We ran PBE+D3(BJ) on a neutral Cs interstitial in Cs6CdZnBr10 [I-42m] (36-atom cell) and found that its M_tot per cell is 1 μ_B and its highest spin moment of any atom is 0.493 μ_B.

We ran PBEsol on a Sn substitutional on Ga (site 1 of 2) in InGa2As3 [No. 8] (+0.8% (10-10) biaxial strain ({211} of the parent cubic lattice), 25% Sn-doped) and found that its a-axis lattice constant is 7.339 Å, its cell length b is 4.137 Å, its unit cell dimension c is 10.17 Å, its average distance from the dopant site to its 4 nearest neighbors is 2.658 Å and its ΔV_atom/V_atom is 3.908 %.

We ran PBE on HfZrSe4 [No. 164] (+1.5% biaxial strain in the (0001) plane) and found that its calculated largest energy gap near the Fermi level is 0.295 eV and its calculated energy gap between occupied and unoccupied states is 0.295 eV.

When a Br substitutional on Te (site 2 of 6) in HfZrSeTe3 [No. 156] (site fraction 1/18) is calculated with LDA, the density of electronic states g(E) within roughly 0.4 eV on either side of the Fermi level is 0.318 states/eV per atom.

When a (110) slab of Pb2SSe [No. 123] (t_film = 11.9 Å) is calculated with LDA, the mean nearest-neighbour distance is 2.763 Å, the z_max − z_min of the slab's atomic positions is 8.832 Å and the shortest interatomic distance d_min is 2.690 Å.

We ran PET-OMAD-S+D3(BJ) (machine-learned potential) on CdAlGaSe4 [No. 82] and found that its Debye temperature from elastic constants is 233.6 K.

We ran rVV10 on a neutral S vacancy (site 6 of 7) in Mo3ReS7Te [P3m1] (36-atom cell) and found that its density of electronic states g(E) within roughly 0.4 eV on either side of the Fermi level is 0.260 states/eV per atom.

When ZrTiSi2 [No. 26] is calculated with PET-OMat-S (machine-learned potential), the isotropic shear modulus μ (Hill approximation) is 87.37 GPa and the isotropic Young's modulus in the Voigt–Reuss–Hill (VRH) scheme is 217.0 GPa.

We ran PBEsol on the (11-20) surface of Sn2GeSi [R3m] (8.5 Å film, hydrogen-capped) and found that its ionisation energy is 4.51 eV.

When HfSiC2 [No. 160] is calculated with PBE0@PBE, the calculated largest energy gap near the Fermi level is 2.706 eV and the calculated energy gap between occupied and unoccupied states is 2.706 eV.

When a (11-20) slab of ScAlN2 [No. 166] (t_film = 4.6 Å) is calculated with SCAN, the calculated lowest direct bandgap is 0.509 eV.

When a H substitutional on O (site 3 of 3) in TiO2 [No. 20] (site fraction 1/24) is calculated with PBE, the substitution energy is 5.35 eV.

When a neutral Te vacancy defect (site 3 of 4) in BiSb3S2Te4 [No. 8] (30 atoms/cell) is calculated with PBE+D3, the calculated energy gap between occupied and unoccupied states is 0.156 eV.

When SrCa2F6 [No. 12] is calculated with HSE06, the calculated band gap Eg is 9.00 eV.

We ran PET-OMat-S (machine-learned potential) on Pd5Ni [No. 164] and found that its atomic volume is 14.7 Å3/atom.

We ran LDA (VWN) on a sheet of BiSbSeTe2 [R3m] (2 layers) and found that its average electron effective mass is 0.09 m_e.

We ran r²SCAN on neutral Nb on the Mo site in NbMoN2 [No. 25] (32 atoms/cell) and found that its density of electronic states g(E) within roughly 0.4 eV on either side of the Fermi level is 0.358 states/eV per atom.

We ran r²SCAN on a (100) slab of ScNi2Si2 [No. 139] (t_film = 3.8 Å) (remark: doubtful: it includes the strain energy of another functional's geometry) and found that its surface energy per unit area is 1.92 J m⁻².

We ran r2SCAN0 on a neutral Li vacancy defect (next to 1 Br and 3 Cl) in Li2ClBr [No. 156] (36 atoms/cell) and found that its calculated largest energy gap near the Fermi level is 6.540 eV, its calculated energy gap between occupied and unoccupied states is 1.131 eV and its highest spin moment of any atom is 0.226 μ_B.

When Fe6AlAsN2 [No. 121] is calculated with PET-OMat-S (machine-learned potential), the atomic volume is 10.7 Å3/atom.

We ran PBEsol on WMoGe2Si2 [No. 99] and found that its bulk elastic modulus is 206 GPa.

In experiments on Al2O3 (phase not stated), the electron affinity is 1.92 eV. We ran LDA on a (100) slab of θ-Al2O3 (t_film = 11.6 Å) and found that its electron affinity (EA) is 2.56 eV.

When a nanosheet of As2Se3 [No. 14] (1-layer) is calculated with PBE+D3, the ionisation energy is 5.23 eV.

We ran PBEsol on a B substitutional on C in Mo2GaC MAX phase (-0.75% biaxial strain in the (0001) plane (indexed on the ordered cell), 25% B doping) and found that its density of electronic states g(E) within roughly 0.4 eV on either side of the Fermi level is 0.569 states/eV per atom.

We ran HSE06@PBE on a (010) slab of MgCd2Te3 [No. 44] (t_film = 13.7 Å) and found that its calculated lowest direct bandgap is 2.349 eV.

Experiment gives GaN (P63mc) a longitudinal speed of sound of 7.799 km/s (single crystal, average of measured single-crystal elastic constants) and a transverse speed of sound of 4.44 km/s (from the single-crystal elastic constants). Experiment gives GaN (wurtzite, P63mc) a Debye temperature of 600 K. When zinc blende GaN [No. 216] is calculated with revPBE, the speed of sound (longitudinal, polycrystalline) is 7.323 km s⁻¹, the vt (polycrystal) is 4.119 km s⁻¹ and the Debye temperature from elastic constants is 590.3 K.

We ran PBE on the (11-20) surface of Ga2PSb [P3m1] (6.2 Å film) and found that its electron affinity (EA) is 4.60 eV.

We ran PBE+D3(BJ) on an As substitutional on S in MoTaS2Se2 [No. 187] (site fraction 1/8) and found that its substitution energy is 2.35 eV.

We ran HSE06@PBE on a sheet of SnPtS4 [P2/m] (2 layers) and found that its electron affinity (EA) is 4.67 eV.

We ran PBEsol on a (0001) slab of Li3Ag [No. 194] (t_film = 9.3 Å) and found that its mean nearest-neighbour distance is 2.731 Å, its z_max − z_min of the slab's atomic positions is 6.859 Å and its shortest interatomic distance d_min is 2.687 Å.

When Li8Na4HgPb3 [No. 221] is calculated with PET-OMat-S (machine-learned potential), the bulk elastic modulus is 20 GPa.

When a neutral Te vacancy (site 1 of 3) in Mo2SeTe3 [P3m1] (24-atom cell) is calculated with r²SCAN, the calculated largest energy gap near the Fermi level is 0.232 eV and the calculated energy gap between occupied and unoccupied states is 0.232 eV.